Task: estimate the r2SCAN result for Gd5YN6 (C2/m).
Answer: volume per atom 15.3 Å³ per atom

Task: estimate the r2SCAN result for Hf2ZrSnN (Cmcm).
Answer: volume per atom 17.8 Å³ per atom

Task: estimate the r²SCAN+rVV10 result for NpCl5 (neptunium pentachloride) (I4/m, #87).
Answer: volume per atom 28.9 Å³ per atom

As measured, C6H3KN2O4 (Cc) has a volume of 11.72 Å³/atom (293 K, diffraction).
Q: What does r²SCAN+rVV10 give for C6H3KN2O4 (Cc, #9)?
A: The volume per atom is 11.1 Å³ per atom.

Q: What does r2SCAN give for Ca3Na2S6U (C2/m, #12)?
A: The volume per atom is 23.0 Å³ per atom.

Task: estimate the r²SCAN+rVV10 result for Br2GaIn (P2_1/m, #11).
Answer: volume per atom 28.8 Å³ per atom

Task: estimate the r2SCAN result for Ge2MgRu2Sr (P4mm, #99).
Answer: volume per atom 20.4 Å³ per atom

Q: What does r²SCAN+rVV10 give for BrGaI (P1, #1)?
A: The volume per atom is 36.6 Å³ per atom.

Q: What does r2SCAN give for Cs4KO12Pu3 (Immm, #71)?
A: The volume per atom is 17.8 Å³ per atom.

Task: estimate the r2SCAN result for AlO5Ra3 (I4/mcm, #140).
Answer: volume per atom 18.3 Å³ per atom

Q: What does r²SCAN+U+rVV10 give for MoOCl2 (Cm)?
A: The volume per atom is 19.9 Å³ per atom.

Q: What does r²SCAN+U give for FeMg14NiO16 (Pmmm, #47)?
A: The volume per atom is 9.3 Å³ per atom.